{"compound": "CrCa2N3", "space_group": "P-1, No. 2", "method": "DFT (PBEsol)", "volume [Å³/atom]": 13.3, "experiment": "volume 13.78 Å³/atom (173 K, diffraction)"}